First-principles data

BaCaMg in #107, neutral magnesium vacancy (VMg), 27-atom supercell by r2SCAN → electronic DOS in a window of about ±0.4 eV centered on the Fermi energy 1.072 states/eV per atom
WAl5 in #182, magnesium incorporated on the tungsten sublattice (MgW), 1 in every 8 substituted by r²SCAN+SOC → energy of substitution 2.2 eV
Ta2SnO6 in #15, bismuth incorporated on the tantalum sublattice (BiTa), 1 in every 8 substituted by optB88-vdW (remark: doubtful) → computed widest band gap in the vicinity of the Fermi level 0.827 eV
BaNiRuGe2 in #119, neutral germanium-on-nickel antisite defect (GeNi), 25-atom supercell by PBEsol → electronic DOS in a window of about ±0.4 eV centered on the Fermi energy 0.571 states/eV per atom
TiNi2Cu(110) surface in #123, 10.7 Å thick by PBEsol → workfunction 4.7 eV
Ta4Hf3VC6 in #1 by PBEsol → E_form -0.8 eV per atom
ScSe(11-20) surface in #187, 12.6 Å thick by r2SCAN → electronic DOS in a window of about ±0.2 eV centered on the Fermi energy 0.758 states/eV per atom
Al2NP(110) surface in #26, 12.0 Å thick by r2SCAN → surface formation energy 0.9 J m⁻²
Fe2Co2Al7(010) surface in #12, 11.1 Å thick by r2SCAN → workfunction 4.0 eV
ordered Zr0.5Ti0.5N(10-10) surface in #164, 3.6 Å thick by r2SCAN → average nearest-neighbour interatomic distance 1.999 Å, film thickness t from the outermost nuclear positions 3.810 Å, smallest interatomic separation 1.848 Å
Ni3AuO in #221, iron incorporated on the gold sublattice (FeAu), 1 in every 7 substituted by PBEsol → energy of substitution 0.6 eV
CuGaCl2I2 in P1, neutral Ga vacancy, 36-atom cell by CAM-B3LYP → net spin magnetisation per cell 1 μ_B, largest on-site spin moment 0.523 μ_B
BaRh2Zn in R3m, (11-20) surface, 6.6 Å film by r²SCAN+SOC → workfunction 3.1 eV
SrGa2O4 in #40, nitrogen incorporated on the oxygen sublattice (NO) (site 1 of 3), 1 in every 24 substituted by PBEsol → net spin magnetisation per cell 1 μ_B, largest on-site spin moment 0.593 μ_B
Zr3GeO8 in #121, manganese incorporated on the zirconium sublattice (MnZr) (8-fold site), 1 in every 6 substituted by DD-PBE0 → computed energy separation between the highest filled and lowest empty states 1.850 eV, net spin magnetisation per cell 3 μ_B, largest on-site spin moment 3.162 μ_B
V2S3(11-20) surface in #167, 5.6 Å thick by HSE06 (remark: doubtful: a missing or small moment may come from starting with too little spin, or none) → electronic DOS in a window of about ±0.2 eV centered on the Fermi energy 0.373 states/eV per atom
MgPtPd4(100) surface in #65, 3.9 Å thick by PBEsol → electronic DOS in a window of about ±0.2 eV centered on the Fermi energy 1.275 states/eV per atom
CrMn2Ga(110) surface in #123, 6.0 Å thick by r2SCAN (remark: doubtful) → electronic DOS in a window of about ±0.2 eV centered on the Fermi energy 0.584 states/eV per atom, spin polarization around the Fermi energy -1.41 %, largest on-site spin moment 4.073 μ_B
Ba4NiSbO8 in #10, lutetium incorporated on the barium sublattice (LuBa) (site 2 of 2), 1 in every 8 substituted by vdW-DF-cx → net spin magnetisation per cell 3 μ_B, largest on-site spin moment 1.168 μ_B
AgZnGaTe3 in #8 by LDA → computed energy separation between the highest filled and lowest empty states 0.000 eV
ZrWN2 in #187, titanium incorporated on the zirconium sublattice (TiZr), 1 in every 8 substituted by PBEsol → electronic DOS in a window of about ±0.4 eV centered on the Fermi energy 0.387 states/eV per atom
full-Heusler TiPd2Sn by r2SCAN → E_form -0.6 eV per atom
CsNa2F3(010) surface in #71, 4.6 Å thick by PBEsol → surface formation energy 0.3 J m⁻²
Na5CuO2Te in P4/mmm, I substituting for Te, 1 in 4 by N12 (remark: doubtful: it includes the strain energy of another functional's geometry) → energy of substitution 0.4 eV
CsPb2Cl5 in #71 by r2SCAN → computed E_g 3.8 eV; vs experiment: CsPb2Cl5 (I4/mcm): optical gap 4.46 eV (powder, diffuse reflectance onset)
LaAuAl3Ga3 in P4mm by PET-OMAD-S (machine-learned potential) → G_VRH 22.54 GPa, Young's modulus (Voigt–Reuss–Hill average) 61.45 GPa, frequency of the highest optical mode at Γ in the computed cell 348.5 cm⁻¹, mixing enthalpy with respect to P4/mmm LaAuGa6 and P4/mmm LaAuAl6 -28.02 meV/atom, VRH Poisson's ratio 0.363, polycrystalline longitudinal sound velocity 3.952 km/s
BaPt2GeBi(100) surface in #11, 19.1 Å thick by PBEsol → surface formation energy 0.7 J m⁻²
V2ZnN in R-3m, neutral Zn vacancy, 28-atom cell by PBEsol → electronic DOS in a window of about ±0.4 eV centered on the Fermi energy 0.643 states/eV per atom
V4MoCr3 in Pmmm, neutral Cr-on-Mo antisite, 32-atom cell by r2SCAN → mean radial displacement of the defect's first coordination shell (positive outward) -0.030 Å, maximum atomic displacement in the host lattice 0.040 Å
V15Co in Cmmm by HSE06 → electronic DOS in a window of about ±0.4 eV centered on the Fermi energy 1.082 states/eV per atom
Ta3Mo5(100) surface in #107, 6.7 Å thick by HSE06 (remark: doubtful: it includes the strain energy of another functional's geometry) → surface formation energy 3.3 J m⁻²
B5N4P in Imm2 by HSE06 → computed E_g 1.4 eV